First-principles data

crystal	space group	system	experiment	theory	remark	result
TiPtSi	Pnma, No. 62	-	-	PBEsol	-	cell volume per atom 14.5 Å^3/atom
SbTiNbO6	P-1, No. 2	(001) in-plane biaxial strain of +1%	-	PBEsol0	-	calculated smallest valence-to-conduction band gap at the same k-point 4.021 eV
Ir3Pt	Cmmm, No. 65	-	-	PET-OMAD-S (machine-learned potential)	-	cell volume per atom 14.2 Å^3/atom
Ga2Al3As3Sb2	R3m	+2% biaxial strain in the (11-20) plane	-	PBEsol	-	(11-20) out-of-plane strain -1.231 %
Al3GaB2N6	P1	-	-	HSE06	-	calculated smallest valence-to-conduction band gap at the same k-point 5.928 eV
S	P3121	-	S (orthorhombic S8, Fddd): highest zone-centre phonon = 470 cm⁻¹ (powder, Raman)	rSCAN	doubtful: it relaxed to a cell whose proportions differ from the given one's by over 8%; without LO-TO splitting	highest phonon wavenumber at q = 0 (without LO–TO splitting) 490 1/cm
Sc6AlN7	R-3m, No. 166	-	-	r²SCAN	-	calculated energy band gap 0.47 eV
paraelectric LiNbO3	-	-	LiNbO3 (R3c): band gap = 4.0 eV (approximate value)	GW (G0W0 from PBE)	-	calculated energy band gap 3.63 eV
Sc4In3N7	Cm, No. 8	-	-	r²SCAN	doubtful: it includes the strain energy of another functional's geometry	E_f -1.20 eV/atom
LiAuO2	C2/c	-	-	PBE	-	E_f -0.88 eV/atom
Al3BP4	P-43m, No. 215	-	-	PBE	-	cell volume per atom 18.3 Å^3/atom
GeSi7C8	P3m1	-	-	PET-OMAD-S (machine-learned potential)	-	frequency of the lowest Γ-point optical mode (negative values denote imaginary frequencies) 92.93 1/cm
As4S3Te3	C2/m, No. 12	-	-	PBE+D3(BJ)	-	cell volume per atom 24.0 Å^3/atom
TaNb5C6	P-6	-	-	MACE-MPA-0 (machine-learned potential)	-	bulk modulus 264 GPa
AlBAs2	I2_12_12_1, No. 24	uniaxial [001] strain of -1%	-	LAK	-	harmonic average of the effective mass of holes over crystal directions 0.294 m0
smithsonite (ZnCO3)	R-3c	-	volume = 9.39 Å³/atom (diffraction)	PBEsol+U	-	cell volume per atom 8.7 Å^3/atom
LuCuNBr	P3m1, No. 156	in the unit cell of LuCuNI	-	PBE	-	calculated energy band gap 1.44 eV
Ta3SbO10	Pm, No. 6	uniaxial [010] strain of +1.5%	-	PBE	-	cell volume per atom 14.3 Å^3/atom
TiMo3Co8	P-4m2, No. 115	-	-	PBEsol	-	DOS within ~0.4 eV of EF 1.587 states/eV per atom; degree of spin polarisation around EF -12.53 %; largest single-site spin moment (m_max) 0.568 μ_B
WMnS2Se2	P3m1, No. 156	-	-	rev-vdW-DF2	-	DOS within ~0.2 eV of EF 0.360 states/eV per atom; degree of spin polarisation around EF 77.23 %; largest single-site spin moment (m_max) 1.344 μ_B
Hf2SSe2Te	P3m1	+2.25% shear strain between [11-20] and [0001]	-	PBE	doubtful	DOS within ~0.2 eV of EF 0.142 states/eV per atom
Al6PAs5	Pm, No. 6	(001) in-plane biaxial strain of -1.5%	-	PBEsol	-	electron effective mass 0.30 m0
MgSiN2	P3m1, No. 156	-	MgSiN2 (wurtzite-type superstructure, orthorhombic, Pna21): band gap = 5.6 eV (powder, X-ray absorption and emission spectroscopy)	GW (G0W0 from PBE)	-	calculated energy band gap 3.28 eV
trirutile-type Li2TiF6	-	(001) in-plane biaxial strain of -4.5%	unstrained Li2TiF6 (P42/mnm): a = 4.63, c = 8.935 Å (diffraction)	PBEsol	-	unit cell dimension a 4.433 Å; c-axis lattice parameter 9.179 Å; ρ_calc 3.236 g/cm3; mean nearest-neighbour (NN) spacing 1.871 Å; minimum distance from Ti to its nearest neighbors 1.849 Å; maximum first-shell Ti–neighbour separation r_max 1.873 Å